Simulation summary

formula & symmetry & method & result & experiment \\
\hline
triclinic C10H32CoN6O16S2 & P-1, #2 & r²SCAN+U+rVV10 & magnetization 0.060 T & - \\
rhombohedral CsReF6 & R-3, #148 & r²SCAN & magnetization 0.16 T & - \\
monoclinic CuPtAsO6 & C2/c, #15 & r²SCAN+U & magnetization 0.25 T; spin polarization P at the Fermi energy -97 % & - \\
tetragonal LiGdUF8 & I-4, #82 & r²SCAN+U & magnetization 0.37 T & - \\
triclinic CuC6H8O4·2H2O & P-1, #2 & r²SCAN+rVV10 & magnetization 0.059 T & - \\
La3NiAl2O9 & P-3m1 & r²SCAN+U & magnetization 0.070 T; spin polarization P at the Fermi energy 100 % & - \\
rhombohedral Li3Ce3PaS8 & R-3m, #166 & r²SCAN & magnetization 0.13 T & - \\
rhombohedral Ti3TaFe8 & R3m, #160 & r²SCAN & magnetization 1.03 T; spin polarization P at the Fermi energy -10 % & - \\
YbF2 & P42/mnm & r²SCAN & magnetization 0.017 T; spin polarization P at the Fermi energy -91 % & - \\
orthorhombic NaCuPuS3 & Cmcm, #63 & r²SCAN & magnetization 0.36 T & - \\
triclinic C10H12CdCl2CuN4O7 & P-1, #2 & r²SCAN+rVV10 & magnetization 0.029 T & - \\
rhombohedral Ca2Ni16Zn & R3m, #160 & r²SCAN & magnetization 0.43 T; spin polarization P at the Fermi energy -68 % & - \\
CsTl2NpI8 & P-1 & r²SCAN+U & magnetization 0.065 T; spin polarization P at the Fermi energy 9 % & - \\
rhombohedral Rb4Ce3HfSe8 & R-3m, #166 & r²SCAN+rVV10 & magnetization 0.090 T; spin polarization P at the Fermi energy 76 % & - \\
orthorhombic KGdAuSe3 & Cmcm, #63 & r²SCAN+rVV10 & magnetization 0.47 T; spin polarization P at the Fermi energy 36 % & - \\
rhombohedral ZnMnIn2O6 & R3, #146 & r²SCAN+U & magnetization 0.31 T & - \\
tetragonal PaCl4 & I4_1/a, #88 & r²SCAN+rVV10 & magnetization 0.091 T & - \\
rhombohedral Cu2Ti3Nb(PO4)6 & R3, #146 & r²SCAN+U & magnetization 0.026 T & - \\
monoclinic MnFeB2 & P2_1/m, #11 & r²SCAN & magnetization 1.48 T; spin polarization P at the Fermi energy -17 % & MnFeB2 (alloy, Pnma): saturation moment per atom = 0.6816 μB (magnetometry) \\
tetragonal Sr2CuRuO6 & I4/m, #87 & r²SCAN+U & magnetization 0.096 T; spin polarization P at the Fermi energy 100 % & - \\
monoclinic TlNp2F8 & C2/m, #12 & r²SCAN & magnetization 0.47 T; spin polarization P at the Fermi energy 100 % & - \\
RbCu2SnF8 & P-1 & r²SCAN+U & magnetization 0.062 T; spin polarization P at the Fermi energy -100 % & - \\
monoclinic Mg2MnSc3S8 & C2/m, #12 & r²SCAN & magnetization 0.16 T & - \\
orthorhombic Sc2HfAl3 & Imma, #74 & r²SCAN & magnetization 0.081 T; spin polarization P at the Fermi energy 27 % & - \\